Simulation summary

With HISS, we obtain for CaGeO3 wollastonite (P-1, No. 2) a theoretical max. energy gap near EF of 6.542 eV and a theoretical E_LUMO − E_HOMO of 6.542 eV.

Calculations on the point defect Cd_Zn in Cs2Po2Zn (C2/c, No. 15) (substitution level 1/6) with HSE yield a theoretical max. energy gap near EF of 2.167 eV and a theoretical E_LUMO − E_HOMO of 2.167 eV.

With TM, we obtain for GeHfO4 (I4_1/amd, No. 141) a theoretical max. energy gap near EF of 4.517 eV and a theoretical E_LUMO − E_HOMO of 4.517 eV.

Experimentally, Lu2O2S (P-3m1) has an optical gap of 4.48 eV (at an unstated temperature, by diffuse reflectance, on a powder). Calculations on a neutral S vacancy in Lu2O2S (P-3m1) (30-atom cell) with HSE yield a theoretical max. energy gap near EF of 1.807 eV and a theoretical E_LUMO − E_HOMO of 1.464 eV.

With r2SCANh, we obtain for O1-NiO2 (P-3m1) a theoretical max. energy gap near EF of 2.281 eV and a theoretical E_LUMO − E_HOMO of 2.281 eV.

Calculations on the point defect v_Na^× (site 2 of 2) in Cl6LiNa2Sc (R3, No. 146) (supercell of 40 atoms) with HSE (remark: doubtful: the k-mesh, or the interpolation on it, may be too coarse) yield a theoretical max. energy gap near EF of 5.293 eV.

Calculations on As substituting for Se in MgPb4S4Se (C2/m) (1 in 5) with r2SCAN+rVV10 yield a theoretical max. energy gap near EF of 0.729 eV and a theoretical E_LUMO − E_HOMO of 0.000 eV.

Calculations on a neutral Li interstitial in YIn6GaN8 (P-42m) (32-atom cell) with HSE yield a theoretical max. energy gap near EF of 1.183 eV and a theoretical E_LUMO − E_HOMO of 0.000 eV.